Within DFT (r2SCAN), LaYCu2Ge2 (P-3m1) is found to have a theoretical density of 6.753 g/cc, an average nearest-neighbor distance ⟨d_NN⟩ of 2.675 Å, an a of 4.244 Å, a c-axis length of 7.883 Å and a mean Ge-site bond distance (CN = 3) of 2.452 Å. Mg2LiTlSe4 (Cm) was studied in MACE-MPA-0 (machine-learned potential), where its compression modulus equals 32 GPa. La3Sb2Se (P-3m1) was studied in PET-OMat-S (machine-learned potential), where its heat of formation equals -1.5 eV/atom. Within r2SCAN+D3(BJ), ScTeBr (C2/m) is found to have a theoretical density of 3.998 g/cc, an average nearest-neighbor distance ⟨d_NN⟩ of 2.675 Å, an a of 14.13 Å, a b-axis lattice constant of 4.466 Å, a c-axis length of 7.664 Å and an angle β between the conventional lattice vectors a and c of 119.9 deg. Within DFT (PBEsol), TiWNiAl (F-43m) (remark: doubtful) is found to have a bulk resistivity at room temperature of 74 μΩ cm. SnSi7 (Pmm2) (P = 1 GPa) was studied in DFT (PBEsol), where its atomic volume equals 21 Å^3/atom. Ag2CdSiSTe3 (Cm) was studied in rev-vdW-DF2, where its atomic volume equals 30 Å^3/atom. CsNbO3 (R3m) was studied in mTASK, where its theoretical band gap equals 4.3 eV. MgMoN2 (P6_3/mmc) was studied in DFT (r2SCAN), where its lowest ω_opt(Γ) (< 0 if imaginary) equals 124.6 cm^-1, its direction-averaged lattice contribution to the thermal conductivity at room temperature equals 53.29 W/(m K), its κ_lat ⊥ c at room temperature equals 65.12 W/(m K), its κ_ph ∥ c at room temperature equals 29.64 W/(m K) and its isotopically pure lattice thermal conductivity κ_pure at room temperature, averaged over x, y and z equals 64.80 W/(m K). Within DFT (PBEsol), CaPbS2 (R-3m) is found to have a direction-averaged optical dielectric constant of 7.719, an orientationally averaged refractive index in the long-wavelength limit of 2.778 and a refractive index difference n_e − n_o of -0.065. Within DFT (PBEsol), ScGaAu2O6 (P2/m) is found to have a theoretical band gap of 1.0 eV. Within BLYP, CdZnSeTe (P3m1) is found to have a heat of formation of -0.6 eV/atom. Within DFT (PBEsol), BaCaMgTe3 (Cmcm) (-1.5% biaxial strain parallel to (100)) (remark: without LO-TO splitting) is found to have a top zone-centre optical mode of 277 cm^-1. Within TM, ScGaAlN3 (P3m1) (+1.5% biaxial strain parallel to (0001)) is found to have an atomic volume of 10 Å^3/atom. In2GaAsSb2 (P3m1) (-0.75% biaxial strain parallel to (0001)) was studied in DFT (PBEsol), where its atomic volume equals 30 Å^3/atom. Within DFT (PBEsol), Mg3CdO4 (P3m1) is found to have an average electron effective mass of 0.32 m0. cubic Ni4N (-2.4% biaxial strain parallel to (001)) was studied in DFT (r2SCAN) (remark: doubtful; without LO-TO splitting), where its top zone-centre optical mode equals 693 cm^-1. Sc2InGa3N6 (P-3m1) (lattice fixed to that of Sc2InAl3N6) was studied in hybrid DFT (HSE06), where its theoretical smallest direct gap equals 2.973 eV. LaYGaSi (F-43m) was studied in DFT (PBEsol), where its atomic volume equals 23 Å^3/atom. Within optB86b-vdW, RbAgC2 (P4/mmm) is found to have an atomic volume of 26 Å^3/atom. Within rVV10, K2ThBr6 (P-31m) (+1% [11-20] uniaxial strain) is found to have a strain energy E_s of 0.144 meV atom⁻¹ and an axial stress under uniaxial loading (tensile positive) of 0.121 GPa. Fe5SiAs (P4/mmm) was studied in DFT (PBEsol), where its net magnetic moment μ equals 1.3 μ_B/atom. KGeTaO5 (C2/c) was studied in MACE-MPA-0 (machine-learned potential), where its G_VRH equals 45.25 GPa, its E_Hill equals 119.1 GPa, its Poisson's ratio ν_H in the Hill approximation equals 0.317, its longitudinal wave speed c_L in a polycrystal equals 5.582 km s⁻¹, its transverse wave speed c_T in a polycrystalline solid equals 2.893 km s⁻¹ and its θ_D from the mean sound velocity equals 397.1 K. SrBePH (P3m1) was studied in PET-OMAD-S (machine-learned potential), where its atomic volume equals 15 Å^3/atom. Within hybrid DFT (HSE06), RbScO2 (P4/nmm) (P = 3 GPa) is found to have a theoretical band gap of 5.3 eV. Ta2Nb2CN (P-3m1) was studied in DFT (PBEsol) (remark: without LO-TO splitting), where its top zone-centre optical mode equals 662 cm^-1. Within DFT (LDA), Mg3Rh2Ni (Cmmm) is found to have a theoretical band gap of 0.0 eV. K2PtO2 (Cmc21) was studied in TM (remark: doubtful: it includes the strain energy of another functional's geometry), where its heat of formation equals -1.1 eV/atom. Measurements on unstrained SiC (P3m1) find a volume of 10.34 Å³/atom (diffraction). Within DFT (PBEsol), 15R-SiC (R3m) (-1.6% [11-20] uniaxial strain) is found to have an atomic volume of 10 Å^3/atom. ScAl5N6 (P3m1) (-1.5% biaxial strain parallel to (0001)) was studied in DFT (PBEsol), where its atomic volume equals 11 Å^3/atom. Ca4BiTe2Cl (I4/mmm) was studied in DFT (PBEsol) (remark: doubtful), where its m_h* (harmonic average over directions) equals 0.456 m0. Within DFT (PBEsol), NaGeP (P3m1) is found to have an average electron effective mass of 0.25 m0.